DFT results

| formula | space group | system | functional | remark | result | experiment |
|---|---|---|---|---|---|---|
| TaNbC2 | Pm | - | r2SCAN | - | ΔEf -0.72 eV atom⁻¹ | - |
| L12 PtNi3 | - | +1% biaxial strain parallel to (111) | r2SCAN | - | net magnetic moment μ 0.71 μB/atom | unstrained PtNi3 (Cu3Au type, Pm-3m): saturation moment per atom = 0.415 μB (0 K, ordered state) |
| Fe3Pt2 | P63/mmc | - | r2SCAN | - | density of states N(E) averaged over approximately EF ± 0.2 eV 0.891 states/eV per atom; electron spin polarization in an energy window around EF -57.20 %; highest spin magnetic moment among all atomic sites 3.307 μ_B | - |
| CCl3F3Si | C2/m | at 1.5 GPa | r²SCAN+D3(BJ) | without LO-TO splitting | highest Γ-point phonon frequency 1208 cm-1 | - |
| Cu8Ga | I4/mmm | -1% [001] uniaxial strain | r2SCAN | - | density of states N(E) averaged over approximately EF ± 0.2 eV 0.311 states/eV per atom; E_strain 0.174 meV/atom; uniaxial stress (+ tensile, − compressive) -0.405 GPa | - |
| Sr2HfMoO6 | Fm-3m | on the lattice of Ba2HfMoO6 | rMS-RPBEl | doubtful: the cells may be in different spin or electronic states, so their differences needn't come from the stated change | density of states N(E) averaged over approximately EF ± 0.2 eV 0.325 states/eV per atom | - |
| Cs3TaO4 | I-42m | - | MN15-L | - | directional harmonic mean hole mass ⟨1/mh*⟩⁻¹ 2.708 m_e | - |
| SrRuO3 | Imma | +1% biaxial strain in the (010) plane | PBEsol | - | calculated energy band gap 0.00 eV | unstrained SrRuO3 (phase not stated): band gap = 0 eV (metallic, no gap) |
| LaCeCu2Ge2 | P-6m2 | - | PBEsol+SOC | - | density of states N(E) averaged over approximately EF ± 0.4 eV 1.592 states/eV per atom; highest spin magnetic moment among all atomic sites 0.554 μ_B; highest atom-resolved orbital moment mL in absolute value 0.337 μ_B | - |
| V2Mo3 | R-3m | - | r²SCAN-L | - | calculated energy band gap 0.00 eV | - |
| NbAg3 | P4/nmm | - | PBEsol | - | cell volume per atom 16.8 Å³/atom | - |
| trippkeite (copper(II) metaarsenite) | - | -1.5% biaxial strain parallel to (110) | r²SCAN+D3(BJ) | - | net magnetic moment μ 0.14 μB/atom | unstrained CuAs2O4 (tetragonal trippkeite (schafarzikite type), P42/mbc): saturation moment per atom = 0.15 μB (1.85 K, SQUID magnetization) |